DFT (r2SCAN) predicts that monoclinic U5Si4 (C2/m, No. 12) has a maximum magnetic moment on an individual atom of 1.32 μB, a saturation magnetic polarisation J_s of 0.00 T, an absolute DOS spin polarization at E_F of 0.0 % and an energy of the lowest non-ferromagnetic order relative to the ferromagnetic state of -9 meV per magnetic atom.
PBE+U gives monoclinic Mn2F5 (C2/c, No. 15) a maximum magnetic moment on an individual atom of 4.10 μB, a saturation magnetic polarisation J_s of 0.80 T and an energy of the lowest non-ferromagnetic order relative to the ferromagnetic state of 10 meV per magnetic atom.
DFT (r2SCAN) predicts that tetragonal SrCaFe2O5 (P4/mmm, No. 123) has a maximum magnetic moment on an individual atom of 3.78 μB and a saturation magnetic polarisation J_s of 1.04 T.
DFT (r2SCAN) predicts that monoclinic KTcO(PO4) (C2/m, No. 12) has a maximum magnetic moment on an individual atom of 1.11 μB, a saturation magnetic polarisation J_s of 0.00 T and an energy of the lowest non-ferromagnetic order relative to the ferromagnetic state of -219 meV per magnetic atom.
DFT (r2SCAN) predicts that La2GaGe2 (C2/c) has a maximum magnetic moment on an individual atom of 0.10 μB, a saturation magnetic polarisation J_s of 0.05 T, an absolute DOS spin polarization at E_F of 17 % and an energy of the lowest non-ferromagnetic order relative to the ferromagnetic state of 3 meV per magnetic atom.
DFT (r2SCAN) predicts that tetragonal MgTiSn (P4/nmm, No. 129) has a maximum magnetic moment on an individual atom of 0.99 μB, a saturation magnetic polarisation J_s of 0.00 T, an absolute DOS spin polarization at E_F of 0.0 % and an energy of the lowest non-ferromagnetic order relative to the ferromagnetic state of -4 meV per magnetic atom.
DFT (r2SCAN) predicts that CsFe4As4 (Cmmm) has a maximum magnetic moment on an individual atom of 2.72 μB, a saturation magnetic polarisation J_s of 0.00 T, an absolute DOS spin polarization at E_F of 0.0 % and an energy of the lowest non-ferromagnetic order relative to the ferromagnetic state of -235 meV per magnetic atom.
DFT (r2SCAN) predicts that tetragonal BaCr2Se2 (I4/mmm, No. 139) has a maximum magnetic moment on an individual atom of 3.67 μB, a saturation magnetic polarisation J_s of 0.00 T and an energy of the lowest non-ferromagnetic order relative to the ferromagnetic state of -524 meV per magnetic atom.
DFT-PBE predicts that CuCrOCl2 (C2/c) has a maximum magnetic moment on an individual atom of 2.40 μB, a saturation magnetic polarisation J_s of 0.40 T, an absolute DOS spin polarization at E_F of 100 % and an energy of the lowest non-ferromagnetic order relative to the ferromagnetic state of 4 meV per magnetic atom.
r2SCAN+U+rVV10 predicts that monoclinic ordered MnBr0.5Cl1.5 (P2_1, No. 4) has a maximum magnetic moment on an individual atom of 4.47 μB, a saturation magnetic polarisation J_s of 0.00 T and an energy of the lowest non-ferromagnetic order relative to the ferromagnetic state of -31 meV per magnetic atom.
r2SCAN+rVV10 predicts that NbVO4 (Pnc2) has a maximum magnetic moment on an individual atom of 1.51 μB, a saturation magnetic polarisation J_s of 0.36 T and an energy of the lowest non-ferromagnetic order relative to the ferromagnetic state of 2 meV per magnetic atom.
DFT (r2SCAN) predicts that RhP2O7 (P21) has a maximum magnetic moment on an individual atom of 0.47 μB, a saturation magnetic polarisation J_s of 0.00 T and an energy of the lowest non-ferromagnetic order relative to the ferromagnetic state of -1.5 meV per magnetic atom.
DFT (r2SCAN) predicts that monoclinic FeBe2Si2 (C2/m, No. 12) (remark: the magnetic order is undecided) has a maximum magnetic moment on an individual atom of 1.02 μB, a saturation magnetic polarisation J_s of 0.19 T, an absolute DOS spin polarization at E_F of 13 % and an energy of the lowest non-ferromagnetic order relative to the ferromagnetic state of 0.0 meV per magnetic atom.
r2SCAN+U gives orthorhombic LaSc2UO6 (Pmc2_1, No. 26) a maximum magnetic moment on an individual atom of 2.39 μB, a saturation magnetic polarisation J_s of 0.00 T and an energy of the lowest non-ferromagnetic order relative to the ferromagnetic state of -8 meV per magnetic atom.
r2SCAN+rVV10 gives monoclinic CrVF4 (C2/m, No. 12) a maximum magnetic moment on an individual atom of 3.09 μB, a saturation magnetic polarisation J_s of 0.00 T and an energy of the lowest non-ferromagnetic order relative to the ferromagnetic state of -4 meV per magnetic atom.
r2SCAN+rVV10 predicts that Rb2Mn3S4 (P1) has a maximum magnetic moment on an individual atom of 4.06 μB, a saturation magnetic polarisation J_s of 0.27 T and an energy of the lowest non-ferromagnetic order relative to the ferromagnetic state of -335 meV per magnetic atom.
DFT (r2SCAN) predicts that Y3Cu3O7 (Cm) (remark: the magnetic order is undecided) has a maximum magnetic moment on an individual atom of 0.43 μB, a saturation magnetic polarisation J_s of 0.00 T and an energy of the lowest non-ferromagnetic order relative to the ferromagnetic state of 0.0 meV per magnetic atom.
DFT (r2SCAN) predicts that trigonal Na3YbF6 (P-31c, No. 163) has a maximum magnetic moment on an individual atom of 0.96 μB, a saturation magnetic polarisation J_s of 0.08 T and an energy of the lowest non-ferromagnetic order relative to the ferromagnetic state of 0.0 meV per magnetic atom.
PBE+U predicts that Cr4O5(OH)3 (Pm) has a maximum magnetic moment on an individual atom of 2.45 μB, a saturation magnetic polarisation J_s of 1.01 T, an absolute DOS spin polarization at E_F of 100 % and an energy of the lowest non-ferromagnetic order relative to the ferromagnetic state of 14 meV per magnetic atom.
DFT (r2SCAN) predicts that trigonal Mg2MnAs2 (P-3m1, No. 164) has a maximum magnetic moment on an individual atom of 4.50 μB, a saturation magnetic polarisation J_s of 0.00 T and an energy of the lowest non-ferromagnetic order relative to the ferromagnetic state of -14 meV per magnetic atom.
DFT (r2SCAN) predicts that rhombohedral ScFe6Ge4 (R-3m, No. 166) has a maximum magnetic moment on an individual atom of 2.71 μB, a saturation magnetic polarisation J_s of 0.00 T, an absolute DOS spin polarization at E_F of 0.0 % and an energy of the lowest non-ferromagnetic order relative to the ferromagnetic state of -20 meV per magnetic atom.
r2SCAN+rVV10 gives perovskite KVF3 (Pm-3m) a maximum magnetic moment on an individual atom of 2.22 μB, a saturation magnetic polarisation J_s of 0.00 T and an energy of the lowest non-ferromagnetic order relative to the ferromagnetic state of -51 meV per magnetic atom.
r2SCAN+U gives orthorhombic Cr2VO6 (Fdd2, No. 43) a maximum magnetic moment on an individual atom of 2.11 μB, a saturation magnetic polarisation J_s of 0.67 T, an absolute DOS spin polarization at E_F of 100 % and an energy of the lowest non-ferromagnetic order relative to the ferromagnetic state of 17 meV per magnetic atom.
DFT (r2SCAN) predicts that monoclinic FeSiN2 (Cc, No. 9) has a maximum magnetic moment on an individual atom of 3.21 μB, a saturation magnetic polarisation J_s of 0.00 T and an energy of the lowest non-ferromagnetic order relative to the ferromagnetic state of -68 meV per magnetic atom.
DFT (r2SCAN) gives orthorhombic GdIrB2 (Pnma, No. 62) (remark: the magnetic order is undecided) a maximum magnetic moment on an individual atom of 6.97 μB, a saturation magnetic polarisation J_s of 1.60 T, an absolute DOS spin polarization at E_F of 26 % and an energy of the lowest non-ferromagnetic order relative to the ferromagnetic state of 3 meV per magnetic atom.
r2SCAN+U+rVV10 predicts that CrVO4-type VPO4 (Cmcm) has a maximum magnetic moment on an individual atom of 1.52 μB, a saturation magnetic polarisation J_s of 0.00 T and an energy of the lowest non-ferromagnetic order relative to the ferromagnetic state of -25 meV per magnetic atom. Experiment gives VPO4 (Cmcm) an ordered moment of 0.8 μB (for V, at 2 K, by neutron diffraction, on a powder).
r2SCAN+U gives monoclinic NaNiF4 (C2, No. 5) a maximum magnetic moment on an individual atom of 1.75 μB, a saturation magnetic polarisation J_s of 0.00 T and an energy of the lowest non-ferromagnetic order relative to the ferromagnetic state of -3 meV per magnetic atom.
r2SCAN+U+rVV10 predicts that monoclinic manganese(III) hydroxide (Mn(OH)3) (Cc, No. 9) has a maximum magnetic moment on an individual atom of 3.40 μB, a saturation magnetic polarisation J_s of 0.90 T and an energy of the lowest non-ferromagnetic order relative to the ferromagnetic state of 18 meV per magnetic atom.
r2SCAN+rVV10 predicts that trigonal manganese dihydride (MnH2) (P-3m1, No. 164) has a maximum magnetic moment on an individual atom of 2.82 μB, a saturation magnetic polarisation J_s of 0.00 T, an absolute DOS spin polarization at E_F of 0.0 % and an energy of the lowest non-ferromagnetic order relative to the ferromagnetic state of -29.3 meV per magnetic atom.
r2SCAN+U predicts that hexagonal CsVF3 (P6_3/mmc, No. 194) has a maximum magnetic moment on an individual atom of 2.26 μB, a saturation magnetic polarisation J_s of 0.00 T and an energy of the lowest non-ferromagnetic order relative to the ferromagnetic state of -53 meV per magnetic atom.
r2SCAN+D4 gives trigonal ordered NbSe1.5S0.5 (P3m1, No. 156) (remark: the magnetic order is undecided) a maximum magnetic moment on an individual atom of 0.51 μB, a saturation magnetic polarisation J_s of 0.15 T, an absolute DOS spin polarization at E_F of 59 % and an energy of the lowest non-ferromagnetic order relative to the ferromagnetic state of 1 meV per magnetic atom.
DFT (r2SCAN) predicts that rhombohedral RbKFe4O8 (R3, No. 146) has a maximum magnetic moment on an individual atom of 3.70 μB, a saturation magnetic polarisation J_s of 0.11 T, an absolute DOS spin polarization at E_F of 100 % and an energy of the lowest non-ferromagnetic order relative to the ferromagnetic state of -256 meV per magnetic atom.